Simulation summary

Crystal  Symmetry  Case  Functional  Remark  Result  expt.
NbRuCuAl  Pmmm, No. 47  neutral ruthenium vacancy (VRu), supercell size: 32 atoms, reference: pure elements  BLYP  doubtful: it includes the strain energy of another functional's geometry  formation energy E_f 1.00 eV  -
antifluorite K2S  -  (111) slab, film thickness 17.2 Å  DFT-r2SCAN  -  surface energy γ 0.20 J/m²  -
wurtzite MgTe  -  (10-10) slab, film thickness 8.0 Å  DFT-PBE  -  E_vac − E_CBM 3.35 eV  -
CoNiB2  Amm2, No. 38  (010) slab, film thickness 5.7 Å  DFT-r2SCAN  -  vacuum work function 4.96 eV  -
Sn3STe2  P-3m1, No. 164  -  MACE-MPA-0 (machine-learned potential)  -  Hill-averaged shear modulus GH 20.20 GPa; E_Hill 52.30 GPa; second-order elastic constant C11 69.09 GPa; second-order elastic constant C12 28.33 GPa; second-order elastic constant C13 33.50 GPa; second-order elastic constant C33 54.18 GPa  -
MgGeO3  C2/m, No. 12  -  HSE06@PBE  -  calculated energy band gap 4.03 eV  MgGeO3 (Pbca): optical gap 5.68 eV (polycrystal, 295 K, diffuse reflectance)
bixbyite Y2O3  -  -  DFT-PBE  -  calculated largest energy gap near the Fermi level 4.148 eV; calculated occupied-unoccupied gap 4.148 eV  band gap 5.6 eV (approximate)
PbCdTe2  R-3m, No. 166  (11-20) slab, film thickness 8.8 Å  DFT-PBEsol  -  surface energy γ 0.29 J/m²  -
NbC  I4/mmm, No. 139  -0.8% biaxial strain in the (001) plane  DFT-PBEsol  -  DOS within ~0.4 eV of EF 0.356 states/eV per atom  -
Al2NP  R3m, No. 160  (11-20) slab, film thickness 3.4 Å  DFT-PBEsol  -  surface energy γ 0.53 J/m²  -
AgCu6  C2/m, No. 12  (001) slab, film thickness 5.7 Å  DFT-PBEsol  -  surface energy γ 2.00 J/m²  -
WO3  P4/nmm  -  DFT-PBEsol  -  volume per atom 13.9 Å3/atom  volume 13.83 Å³/atom (diffraction)
In2GaP3  Imm2, No. 44  neutral gallium on the phosphorus site (GaP) (next to 2 Ga and 2 In), supercell size: 30 atoms, reference: pure elements  PET-OMat-S+D3(BJ) (machine-learned potential)  -  formation energy E_f 2.09 eV  -
CoCu  P-3m1, No. 164  -  MEAM (force field)  -  lowest zone-center optical phonon frequency (negative if imaginary) 88.83 cm⁻¹  -
Ni3Sn4  C2/m, No. 12  -  DFT-r2SCAN  -  DOS within ~0.2 eV of EF 0.390 states/eV per atom  -
BiSbSeTe2  -  neutral tellurium vacancy (VTe) (next to 1 Bi and 2 Sb) in a sheet, cell size N_atoms = 20  DFT-PBE  doubtful  E_vac − E_CBM 4.38 eV  -